Simulation summary

When a neutral O vacancy (next to 2 Ge and 1 Sn) in SnGeO4 [Cmmm] (24-atom cell) is calculated with PBEsol, the mean outward displacement of first-shell atoms from the defect site is -0.175 Å and the max. displacement of host atoms is 0.751 Å.
In experiments on SiO2 (amorphous), the electron affinity is 0.9 eV (300 K, approximate). We ran PBEsol on the (0001) surface of low quartz (silica) (12.7 Å slab) and found that its E_vac − E_CBM is 4.60 eV.
We ran PBEsol on the (100) surface of Mn2Fe2Co [C2/m] (5.7 Å film) and found that its E_surf is 3.33 J m-2.
We ran vdW-DF-cx on the B20 nickel monosilicide (001) surface [P213, no. 198] (9.0 Å slab) (remark: doubtful: it includes the strain energy of another functional's geometry) and found that its E_surf is 1.37 J m-2.
When substitutional hafnium on the zirconium site in C15 Mo2Zr [Fd-3m, no. 227] (1 out of 8) is calculated with r²SCAN, the density of states N(E) averaged over approximately E_F ± 0.4 eV is 0.558 states/eV per atom.
We ran PBE on the tetragonal Ga6TaY (100) surface [I4mm, no. 107] (10.0 Å slab) and found that its vacuum work function is 3.94 eV.
We ran rSCAN on the zinc-blende SiGe (110) surface (7.8 Å film with H-terminated surfaces) and found that its valence band maximum below the vacuum level is 4.77 eV.
When the trigonal MoTiC (11-20) surface [P3m1, no. 156] (7.5 Å slab) is calculated with PBEsol, the vacuum work function is 3.59 eV.
We ran PBE on the delta′-niobium nitride (10-10) surface (10.2 Å slab) and found that its density of states N(E) averaged over approximately E_F ± 0.2 eV is 0.475 states/eV per atom.
When a freestanding sheet of r-boron nitride [R3m, no. 160] (4L) is calculated with HSE06 (remark: doubtful), the valence band maximum below the vacuum level is 6.68 eV.
We ran PBE on a neutral Si vacancy in Ge7Si [R3m] (32-atom cell) and found that its calculated energy gap between occupied and unoccupied states is 0.000 eV.
When the (11-20) surface of NiFe [R-3m] (8.7 Å film) is calculated with PBEsol, the E_surf is 2.63 J m-2.
We ran PBEsol+D3(BJ) on cubic Al4AsP3 [P-43m, no. 215] and found that its heat of formation is -0.47 eV/atom.
We ran PW91 on the orthorhombic Ru2PAs (010) surface [Pmn21, no. 31] (5.6 Å slab) and found that its vacuum work function is 4.60 eV.
When the tetragonal AgZn2Sr (110) surface [P4/mmm, no. 123] (9.7 Å slab) is calculated with PBE+D3 (remark: doubtful: it includes the strain energy of another functional's geometry), the E_surf is 0.71 J m-2.
When the (001) surface of tetragonal BaO2 [I4/mmm] (16.9 Å film) is calculated with r²SCAN, the valence band maximum below the vacuum level is 4.64 eV.
When the orthorhombic Nb2AsP (100) surface [Imm2, no. 44] (8.4 Å slab) is calculated with PW91, the density of states N(E) averaged over approximately E_F ± 0.2 eV is 0.697 states/eV per atom.
We ran PET-OMat-S (machine-learned potential) on neutral boron in an interstitial position in rhombohedral indium (In) [R-3m, no. 166] (supercell size: 27 atoms, reference: pure elements) (remark: doubtful) and found that its formation energy E_f is 1.92 eV.
We ran rigid-ion Morse (force field) on the (11-20) surface of SrCaO2 [P-6m2] (8.5 Å film) and found that its E_surf is 1.14 J m-2.
In the lab, Cu (Fm-3m) shows a volume of 11.81 Å³/atom (diffraction). We ran PET-OMat-S (machine-learned potential) on 4H-copper [P63/mmc, no. 194] and found that its volume per atom is 11.8 Å³ per atom.
When LiH (Fm-3m) is measured, the volume is 8.45 Å³/atom (diffraction). When cubic lithium hydride (LiH) [Fm-3m, no. 225] is calculated with PBE+D4, the volume per atom is 7.9 Å³ per atom.
When the (010) surface of ZrGeO4 [Cmmm] (10.0 Å film) is calculated with PBEsol, the E_vac − E_CBM is 6.34 eV.
We ran PBE+D3 on trigonal Al2LaGe2 [P-3m1, no. 164] (with -1.5% equibiaxial strain applied parallel to (0001)) and found that its density of states N(E) averaged over approximately E_F ± 0.4 eV is 0.339 states/eV per atom.
As measured, YBi (Fm-3m) has a formation enthalpy of -44 kcal/mol (NaCl type). We ran r2SCAN+rVV10 on rock-salt YBi [Fm-3m] (remark: doubtful: it includes the strain energy of another functional's geometry) and found that its heat of formation is -1.13 eV/atom.
When monoclinic W3NbS4Se4 [Cm, no. 8] is calculated with PBE+D3(BJ) (remark: doubtful), the density of states N(E) averaged over approximately E_F ± 0.4 eV is 0.259 states/eV per atom.
Experiment gives MnPS3 (layered MPS3 structure, C2/m) a work function of 5.45 eV (few layers, 13 layers, (001) face, ARPES secondary electron cutoff). When a sheet of MnPS3 [C2/m] (1 layer) is calculated with LDA (remark: not the ground state), the vacuum work function is 5.35 eV.
We ran rev-vdW-DF2 on a freestanding sheet of monoclinic Sn2Ge6S3Se5 [Pm, no. 6] (layer number N = 1) and found that its valence band maximum below the vacuum level is 4.88 eV.
When substitutional platinum on the cobalt site in cubic Co2Nb [Fd-3m, no. 227] (1 out of 16) is calculated with PBEsol, the substitution energy E_sub is -0.29 eV.
When Zn2SSe [R3m] is calculated with HSE06@PBE, the calculated largest energy gap near the Fermi level is 2.581 eV and the calculated energy gap between occupied and unoccupied states is 2.581 eV.
We ran PBE on the trigonal Al3NiPt (11-20) surface [P3m1, no. 156] (6.2 Å slab) and found that its vacuum work function is 4.67 eV.
We ran r²SCAN on RuIr2NiSi8 [Cmmm] and found that its volume per atom is 14.6 Å³ per atom.
We ran r²SCAN on a neutral silicon-on-cobalt antisite in monoclinic Ni2CoSi6 [C2/m, no. 12] (36 atoms/cell) and found that its density of states N(E) averaged over approximately E_F ± 0.4 eV is 0.245 states/eV per atom.